Calculated properties

Task: estimate the r²SCAN result for the (010) surface of GaAlN2 (Pna21).
Answer: surface energy 2.24 J/m²

Task: estimate the RPBE result for the (301) Ga3 Na1 S12 Y14 surface (Cm, monoclinic).
Answer: adsorption energy of N by RPBE -0.45 eV

Task: estimate the r²SCAN result for Hf3FeSi3 (Cmcm).
Answer: mean energy of a set of vacancies 2.61 eV

Q: What does r²SCAN give for AuSi7(P2O7)8 (P-1)?
A: The volume is 11.7 Å³ per atom.

Q: What does r²SCAN give for B3 O6 Sn1 (R3, rhombohedral)?
A: The calculated least direct gap is 4.93 eV.

Task: estimate the r²SCAN result for La6Cu5Sb8 (I-4).
Answer: bulk modulus 70 GPa

Task: estimate the HSE06+D3 result for S3 Sn1 Sr2 (P21/m, monoclinic).
Answer: calculated least direct gap 0.72 eV, calculated band gap with spin-orbit coupling 0.69 eV, density 4.25 g/cm³ and energy above competing phases 40 meV/atom

Q: What does r2SCAN+rVV10 give for Ca2 Ge1 I2 Sr1 (C2/m, monoclinic)?
A: The density is 3.90 g/cm³, the energy above competing phases is 74 meV/atom and the cohesive energy is 3.49 eV/atom.

Task: estimate the r2SCAN+D4 result for Nb2PtTe6 (C2/m).
Answer: exfoliation energy 18.9 meV/Å²

Task: estimate the r²SCAN result for Li1 Mg3 O7 V3 (R3, rhombohedral).
Answer: flatness of the equilibrium shape 1 and elongation of the equilibrium shape 1.01

Experiment gives CdAl2Te4 (I-4) a density of 5.1 g/cm³ (defect chalcopyrite, structure uncertain).
Q: What does r2SCAN+rVV10 give for defect chalcopyrite CdAl2Te4?
A: The density is 4.97 g/cm³, the energy above competing phases is -25 meV/atom and the cohesive energy is 3.24 eV/atom.

Task: estimate the r²SCAN result for Ag3 Ge2 Li1 O6 (P63/mcm, hexagonal).
Answer: volume 11.5 Å³ per atom

Q: What does r²SCAN give for Li1 Mo1 N2 (R3m, rhombohedral) (remark: the magnetic order is undecided)?
A: The largest atomic moment is 0.12 μB, the magnetisation is 0.09 T, the size of the spin polarisation at Fermi level is 32 % and the lead of parallel spins over the best other order is 2 meV per magnetic atom.

Q: What does r2SCAN+rVV10 give for the (010) surface of Li2TlMgSbSe4 (Cm)?
A: The surface energy is 0.53 J/m².

Task: estimate the r2SCAN+rVV10 result for Se5S (P1).
Answer: shear modulus 10 GPa and Young's modulus 24 GPa

Q: What does revTPSS give for B2 NiGa?
A: The magnetic moment is 0.00 μB per atom.

Q: What does r²SCAN give for Ca2 O6 Pb1 Zr1 (R-3, rhombohedral)?
A: The formation energy is -2.77 eV per atom.

Measurements on Sm2O3 (C2/m) find a volume of 14.97 Å³/atom (diffraction).
Task: estimate the r2SCANh result for monoclinic samarium oxide.
Answer: volume 14.9 Å³ per atom

Q: What does r2SCAN+rVV10 give for the (111) surface of LiPtZn2 (Fm-3m)?
A: The surface energy is 1.33 J/m².

Experiment gives Al2O3 (R-3c) a mean surface energy of 1 J/m² (from equilibrium with liquid nickel, sessile drop).
Q: What does r2SCAN+U give for the (01-15) α-alumina surface (R-3c, rhombohedral)?
A: The surface energy is 2.26 J/m².

Task: estimate the r²SCAN result for the (011) La5 Nd3 O12 surface (I212121, orthorhombic).
Answer: surface energy 0.97 J/m²

Q: What does r²SCAN give for interstitial H in Sc4ZrN4 (C2/m)?
A: The binding energy of one added H atom is 1.01 eV, the volume that one added H atom takes up is -0.2 Å³ and the change of the cell's net moment with one H atom added is 0.00 μB.

Task: estimate the r²SCAN result for the (100) B1 Na1 O5 Te1 surface (Pna21, orthorhombic).
Answer: surface energy 0.92 J/m²

Task: estimate the r²SCAN result for the (121) Ag1 Al1 S4 Sn1 surface (I-4, tetragonal) (remark: may be polar).
Answer: surface energy 0.53 J/m²